Computed values

| compound | symmetry | system | theory | result | lab value |
|---|---|---|---|---|---|
| Al$_{4}$Ni$_{2}$CaSi$_{3}$ | P$\bar{3}$m1 | - | DFT (r2SCAN) | theoretical electronic band gap 0.00 eV | - |
| Zn | P-3m1 | - | DFT (PBEsol) | total magnetic moment per atom 0.00 μ_B/atom | - |
| Cu Σ5(310) with B and V | - | - | DFT (PBE) | interfacial separation energy 2.94 J m⁻²; grain boundary segregation energy -1.13 eV per solute; embrittling potency -0.362 eV per solute; segregation energy of the most weakly bound solute -0.934 eV | - |
| cubic PrPdCu₄ | F4̄3m | pH: 7 | a Pourbaix diagram (r2SCAN, with tabulated energies of ions and oxides) | energy above the Pourbaix hull at pH = 7 and E = 1.23 V 2.58 eV/atom; fraction of non-O, non-H atoms dissolved or released as gas at pH 7 and 1.23 V 0.0 %; volume of O-bearing solid corrosion products normalized to the volume of material consumed (pH 7, 1.23 V) 1.7 | - |
| Rh$_{2}$Y$_{3}$ | R$\bar{3}$ | - | r2SCAN+rVV10 | cell volume per atom 23.1 A^3/atom | - |
| GeO$_{5}$S | C2/c | - | an optimally tuned hybrid (PBE-based) | tuned short-range exact-exchange mixing parameter 29.0 %; spread Ω of the Wannier function used in the optimal tuning 1.15 Å² | - |
| germanium–silicon with 50% silicon content, grown at 900 °C and doped with gallium to 10^20.1 atoms/cm³ | - | - | HSE with exchange set by host (25% Si, 33% Ge) | log₁₀(p/cm⁻³) 20.10; acceptor ionization energy E$_{A}$ 0.0306 eV; supersaturation (μ − μ$_{sat}$) -0.0990 eV | - |
| RbICl | I4/mmm | - | r2SCAN+rVV10 | total magnetic moment per atom 0.00 μ_B/atom | - |
| TaTeSe | R3m | - | optB86b-vdW | interlayer sliding barrier 2.22 meV/Å^2; barrier height for layer gliding (at the higher-barrier gap where there are two) 2.22 meV/Å^2 | - |
| SnMg$_{2}$PbO$_{6}$ | R$\bar{3}$ | - | r2SCAN+rVV10 | cell volume per atom 11.6 A^3/atom | - |
| matlockite-type BaIF | P4/nmm | - | rev-vdW-DF2 | formation enthalpy -3.02 eV/atom | - |
| HgTh$_{2}$(001) surface | I4/mcm | - | DFT (PBE) | γ$_{surf}$ 0.97 J m⁻² | - |
| B-doped Si (10^19.4 cm⁻³) grown at 1200 °C | - | - | VASP (PBEsol with hybrid band edges) | log₁₀(p/cm⁻³) 19.40; log₁₀(solubility/cm⁻³) 19.95; supersaturation (μ − μ$_{sat}$) -0.278 eV | - |
| Ta$_{2}$Se | P4/nmm | - | DFT (PBE) | theoretical electronic band gap 0.00 eV | band gap = 0 eV (a metal, no gap) |
| LiAlSe2 | Pna21 | - | DFT (r2SCAN) | theoretical minimum direct energy gap 3.81 eV | band gap = 3.6 eV (powder, optical band gap) |
| hafnon (HfSiO$_{4}$) | - | - | r2SCAN+rVV10 | total magnetic moment per atom 0.00 μ_B/atom | - |
| Al$_{2}$H$_{3}$F$_{3}$ | R32 | - | DFT (r2SCAN) | crystallographic density D$_{x}$ 2.43 g/cc; energy relative to competing phases 36 meV/atom; energy of cohesion 4.04 eV/atom | - |
| AuRh$_{2}$Nd$_{2}$Si$_{3}$ | Amm2 | - | DFT (r2SCAN) | crystallographic density D$_{x}$ 8.58 g/cc; energy relative to competing phases -1 meV/atom; D(E$_{F}$) 0.42 per eV per atom | - |
| Si with 28% Ge, doped with 10^19.91 cm⁻³ Ga, grown at 760 °C with 10^−1 bar of hydrogen, annealed at 300 °C | - | - | HSE (25% exact exchange in Si, 33% in Ge) | acceptor ionization energy E$_{A}$ 0.0397 eV | - |
| Pt$_{3}$Sr | R$\bar{3}$m | - | DFT (r2SCAN) | crystallographic density D$_{x}$ 14.49 g/cc; energy relative to competing phases -8 meV/atom; energy of cohesion 5.49 eV/atom; D(E$_{F}$) 0.54 per eV per atom | - |
| BaDyCuTe3 | Cmcm | - | r2SCAN+rVV10 | lowest antisite pair formation energy 2.12 eV | - |
| HfO2: polar orthorhombic HfO2 with 5 H added, in charge state +1, structure af1cd7 | - | - | Our DFT code (PBEsol) | energy change from the start 0.54 eV | - |
| tetragonal Al$_{3}$Zr(110) surface | - | - | DFT (r2SCAN) | γ$_{surf}$ 1.75 J m⁻² | - |
| rock-salt MgSe | - | - | hybrid DFT (HSE06) | theoretical minimum direct energy gap 3.59 eV | MgSe (zinc blende, F-43m): band gap = 4.05 eV (300 K) |